Computed values

ZrTaN2 [P-6m2] was studied in PET-OMAD-S (machine-learned potential), where its C44 equals 138.4 GPa.
Within DFT (LDA), orthorhombic Ag3Cu3Sn2 [Pmm2, No. 25] (under -0.75% of biaxial strain in the (100) plane (on the ordered crystal's own axes)) is found to have an electronic DOS in a window of about ±0.4 eV centered on the Fermi energy of 0.257 states/eV per atom.
Within HSE06@PBE, orthorhombic K2SnO3 [Pnma, No. 62] is found to have a calculated bandgap of 3.94 eV.
A neutral C-site vacancy (V_C) in rhombohedral ZrNbC2 [R-3m, No. 166] (28-atom cell, from the pure elements) was studied in RPBE (remark: doubtful: it includes the strain energy of another functional's geometry), where its E_form equals 0.49 eV.
Within PET-OMat-S (machine-learned potential), PtRh2Co3 [P1] is found to have an atomic volume of 13.0 A^3/atom.
Within DFT (PBEsol), neutral Ti on the Cu site (Ti_Cu) in orthorhombic Ti2CuAl [Pmmm, No. 47] (32-atom cell, from the pure elements) is found to have an E_form of 0.79 eV.
A thin film exposing the (0001) face of Fe (about 10 Å thick, with Co for the outermost Fe) was studied in DFT (PBEsol) (remark: doubtful), where its vacuum work function equals 5.21 eV.
The (110) face of orthorhombic tridymite (SiO2) [C222_1, No. 20] (4.4 Å film) was studied in HSE06@PBE, where its VBM depth below vacuum equals 9.73 eV. As measured, SiO2 (amorphous) has an ionisation energy of 9.4 eV.
A Co substitutional on Fe (Co_Fe) in tetragonal ZnFe2O4 [I4_1/amd, No. 141] (1 in 8) was studied in DFT (PBE), where its lattice constant a equals 5.943 Å, its unit cell dimension c equals 8.551 Å, its doped-site bond distance d_avg, averaged over the 6 nearest neighbours equals 1.949 Å and its relative change in mean atomic volume equals -1.607 %.
Within PET-OMAD-S (machine-learned potential), the (001) face of SC16 GaAs (3.5 Å film) is found to have a specific surface energy of 0.38 J/m2. In the lab, GaAs (F-43m) shows a surface energy of 0.73 J/m² (single crystal, (110) face, indentation bend fracture).
rhombohedral MoW2N3 [R32, No. 155] was studied in DFT (PBE), where its C33 equals 705.6 GPa, its C44 equals 116.6 GPa and its Poisson's ratio (Voigt–Reuss–Hill average) equals 0.300.
Within optB86b-vdW, an O substitutional on N (O_N) (site 2 of 3) in rhombohedral Ti7CN6 [R-3m, No. 166] (5.56% O) is found to have an electronic DOS in a window of about ±0.4 eV centered on the Fermi energy of 0.388 states/eV per atom.
tetragonal ordered Al0.5In0.5P [P-4m2, No. 115] was studied in DFT (PBE), where its atomic volume equals 23.4 A^3/atom.
The (010) face of orthorhombic ordered NiGe0.5Si0.5 [Pmn2_1, No. 31] (15.8 Å film) was studied in DFT (PBEsol), where its electronic DOS in a window of about ±0.2 eV centered on the Fermi energy equals 0.437 states/eV per atom.
The (10-10) face of hexagonal TiO [P-62m, No. 189] (7.1 Å film) was studied in PBE+rVV10L+U, where its vacuum work function equals 3.74 eV. In experiments on TiO (phase not stated), the work function is 4.7 eV (photoemission spectroscopy).
The (110) surface of Pb4CdTe5 [I4/m] (7.1 Å film) was studied in hybrid DFT (HSE06), where its VBM depth below vacuum equals 4.70 eV.
The (010) face of orthorhombic W3GeSi5 [Imm2, No. 44] (9.8 Å film) was studied in DFT (PBE), where its electronic DOS in a window of about ±0.2 eV centered on the Fermi energy equals 0.518 states/eV per atom.
In substituting for Zn (site 2 of 5) in CdZn5O6 [P3m1] (20% In) was studied in HSEsol, where its calculated gap between the highest occupied and lowest unoccupied levels equals 0.000 eV.
A neutral Pb-site vacancy (V_Pb) in triclinic PbSnTe2 [P-1, No. 2] (32-atom cell, from the pure elements) was studied in DFT (PBE), where its E_form equals 1.20 eV.
A nanosheet of monoclinic AgCrP2Se6 [C2, No. 5] (2 layers) was studied in DFT (r2SCAN), where its electron affinity equals 4.61 eV.
Ga4Al2P3Sb3 [Cm] was studied in DFT (PBEsol) (remark: doubtful: it includes the strain energy of another functional's geometry), where its ΔEf equals -0.23 eV/atom.
Within PET-OMat-S (machine-learned potential), TaPO5 [C2/c] is found to have an atomic volume of 13.4 A^3/atom. When TaPO5 (P21/c) is measured, the volume is 14.08 Å³/atom (diffraction).
Within PBE+D3(BJ), a nanosheet of monoclinic ZrSnS2Se2 [P2/m, No. 10] (1 layer) (remark: doubtful) is found to have an electronic DOS in a window of about ±0.2 eV centered on the Fermi energy of 0.143 states/eV per atom.
A nanosheet of monoclinic SnSSe [Cm, No. 8] (2 layers) was studied in PBE+D3, where its hole effective mass (harmonic mean over directions) equals 0.366 m_0.